Computed values

SevenNet-0 (machine-learned potential) run on PtSSe, isolated sheet, in-plane ε_xx = ε_yy = +1.6% (remark: without LO-TO splitting) finished: maximum zone-center phonon frequency (no LO-TO splitting) = 261 cm^-1
PBE run on HfZrTiGeO₈ in No. 82 finished: average volume per atom = 10.8 Å^3/atom
SevenNet-l3i5 (machine-learned potential) run on WGeV in No. 107 (remark: without LO-TO splitting) finished: maximum zone-center phonon frequency (no LO-TO splitting) = 223 cm^-1
TPSS run on RuNi₃Ge₂Si₂ in No. 6 (remark: doubtful: it includes the strain energy of another functional's geometry) finished: ΔE_f = -0.40 eV per atom
SCAN run on Sc2InGaO6 in R3 finished: calculated lowest direct bandgap = 3.592 eV
PBEsol run on Sr2PbTiO6 in P4mm finished: direction-averaged hole mass m_h (harmonic mean) = 1.478 m_0, ΔE (vs. P4/mmm phase) = -19.59 meV atom⁻¹
PBE run on Hf₂TiO₆ in No. 71 (remark: without LO-TO splitting) finished: maximum zone-center phonon frequency (no LO-TO splitting) = 657 cm^-1
HSE06@PBE run on Pb₂CaMoO₆ in No. 225, using the Ba₂CaMoO₆ cell parameters finished: calculated band gap = 3.44 eV
HSE06@PBE run on SnSb₂Te₄, isolated sheet, in-plane ε_xx = ε_yy = +1.5% finished: calculated band gap = 0.85 eV
PBEsol run on Ba₂TiNbO₆ in No. 123, pressure: 5 GPa finished: cell parameter a = 3.993 Å, cell length c = 7.969 Å, volumetric mass density = 6.684 g/cc, average nearest-neighbor distance = 2.146 Å, minimum distance from Ti to its nearest neighbors = 1.982 Å, distance from titanium to the furthest atom in its first coordination sphere = 1.996 Å
PBEsol run on TiNiSi₄ in No. 166, -4.5% strain along the [11̄00] axis, no transverse cell relaxation (remark: doubtful) finished: E_strained − E_unstrained = 22.33 meV atom⁻¹
PBE run on Sn3Se5S, sheet, +3% biaxial strain in its plane (remark: doubtful) finished: valence band maximum below the vacuum level = 6.33 eV
LDA run on face-centered cubic Pb finished: electronic DOS in a window of about ±0.2 eV centered on the Fermi energy = 0.474 states/eV per atom, average v_F = 14.82 10⁵ m/s, unscreened plasma energy averaged over polarisation directions = 9.705 eV, mean ρ_0 × λ over crystal directions = 7.906 10⁻¹⁶ Ω m² [expt.: plasma energy = 7.36 eV (Drude fit by eye to infrared optical constants)]
PBE run on Nb2MoWS8, sheet, -1% biaxial strain in its plane finished: valence band maximum below the vacuum level = 5.88 eV
PBEsol run on InGaPSb in No. 25 (remark: without LO-TO splitting) finished: maximum zone-center phonon frequency (no LO-TO splitting) = 303 cm^-1
PBEsol run on Ag2TaNbO6 in R3 finished: direction-averaged hole mass m_h (harmonic mean) = 1.721 m_0